DFT results

r²SCAN predicts that S substituting for B in Mo3B2 (space group P4/mbm) (1 in 12) has an electronic density of states near the Fermi level (within about 0.4 eV) of 0.532 states/eV per atom.
WC gives the tetragonal Ti$_6$CBi$_2$ (101) surface (space group I4/mmm, No. 139) (19.4 Å thick) a vacuum work function of 3.59 eV.
r2SCAN+D3(BJ)-ATM gives cubic intermetallic ScNbRuRh (space group F$\bar{4}$3m, No. 216) a formation energy from the elements of -0.60 eV per atom.
HISS+SOC gives the trigonal K$_6$O$_2$Se (11$\bar{2}$0) surface (space group P$\bar{3}$1m, No. 162) (3.4 Å thick) an ionization energy of 3.00 eV.
GGA-PBEsol gives a substitutional Ta impurity at the Rh site in tetragonal intermetallic Ti$_2$Rh (space group I4/mmm, No. 139) (substitution level 1/9) an electronic density of states near the Fermi level (within about 0.4 eV) of 0.891 states/eV per atom.
HSE predicts that the (110) surface of BaYNO (space group Pca21) (10.9 Å film) has a calculated direct gap E$_g$,dir of 1.777 eV.
r²SCAN gives a substitutional Mn impurity at the Cr site in orthorhombic vanadium chromium aluminum boride VCr$_2$AlB$_4$ (space group Pmmm, No. 47) (substitution level 1/8) an electronic density of states near the Fermi level (within about 0.4 eV) of 0.354 states/eV per atom.
OFR2 gives hexagonal Y$_3$IrCuNiAl$_3$ (space group P$\bar{6}$, No. 174) a cell volume per atom of 18.6 Å^3/atom.
r²SCAN gives a neutral Ir antisite on the Cr site in tetragonal intermetallic Ti$_2$CrIr (space group P4/mmm, No. 123) (32-atom host supercell) an average nearest-neighbor outward relaxation at the defect site of 0.034 angstrom and a largest displacement of a host atom of 0.034 angstrom.
r²SCAN gives orthorhombic LuFeO3 (space group Pnma) a cell volume per atom of 11.0 Å^3/atom. In experiments on it, the volume is 10.94 Å³/atom (diffraction).
HSE predicts that the tetragonal Mo$_4$BSi (101) surface (space group P4/mcc, No. 124) (5.5 Å thick) has a calculated VBM–CBM gap of 0.00 eV.
HISS predicts that the rhombohedral AgAsO$_3$ (11$\bar{2}$0) surface (space group R$\bar{3}$, No. 148) (9.8 Å thick) has an electron affinity of 4.46 eV.
HISS predicts that the monoclinic InGa$_3$N$_3$As (010) surface (space group Cm, No. 8) (5.2 Å thick) (remark: doubtful: it includes the strain energy of another functional's geometry) has a specific surface energy of 0.77 J/m².
r²SCAN predicts that S substituting for P in TiPt5P (space group P4/mmm) (1 in 4) has an electronic density of states near the Fermi level (within about 0.4 eV) of 0.605 states/eV per atom.
LDA predicts that orthorhombic intermetallic NiSn$_2$ (space group Pnma, No. 62) has an electronic density of states near the Fermi level (within about 0.4 eV) of 0.492 states/eV per atom.
GGA-PBEsol gives a substitutional Ge impurity at the In site in orthorhombic silver indium hafnium sulfide AgInHfS$_4$ (space group Imma, No. 74) (substitution level 1/4) a calculated widest DOS gap near the Fermi level E$_F$ of 0.301 eV and a calculated electronic gap between occupied and empty levels of 0.000 eV.
HSE03 predicts that a neutral Zn vacancy defect (next to 3 Pd, 4 Pt and 1 Zn) in trigonal intermetallic Pt$_3$Pd$_2$Zn$_4$ (space group P$\bar{3}$m1, No. 164) (36-atom host supercell) has an electronic density of states near the Fermi level (within about 0.4 eV) of 0.275 states/eV per atom.
HSE gives a neutral Ag-on-Te antisite (4-fold site) in ScAgTe2 (space group R3m) (28-atom cell, from the pure elements) (remark: doubtful: it includes the strain energy of another functional's geometry) a formation energy of 3.65 eV.
HSE predicts that a substitutional Ti impurity at the Cu site in cubic Cu$_3$AsS$_4$ (space group P$\bar{4}$3m, No. 215) (substitution level 1/12) (remark: doubtful: it includes the strain energy of another functional's geometry) has a substitutional energy of -2.04 eV.
GGA-PBEsol gives a substitutional Si impurity at the Sn site in A15 Nb$_3$Sn (space group Pm$\bar{3}$n, No. 223) (substitution level 1/8) an electronic density of states near the Fermi level (within about 0.4 eV) of 1.099 states/eV per atom.
vdW-DF2 gives the monoclinic copper vanadium oxide CuVO$_3$ (010) surface (space group Cm, No. 8) (6.3 Å thick) an electron affinity of 5.25 eV.
GGA-PBEsol predicts that a substitutional Ag impurity at the Cd site in trigonal cadmium aluminum tin oxide CdAl$_2$SnO$_6$ (space group P$\bar{3}$m1, No. 164) (substitution level 1/4) (remark: doubtful: it relaxed to a cell whose proportions differ from the given one's by over 8%) has a total spin magnetic moment of the cell of 1.779 μB and a largest atomic spin magnetic moment of 0.680 μB.
r²SCAN predicts that the (110) surface of Mg2YNi (space group Cmcm) (11.1 Å film) has an electronic density of states near the Fermi level (within about 0.2 eV) of 0.706 states/eV per atom.
HSE06+D3(BJ) predicts that a substitutional Fe impurity at the Te site in hexagonal GaTe (substitution level 1/16) (remark: doubtful: it includes the strain energy of another functional's geometry) has a substitutional energy of 3.13 eV.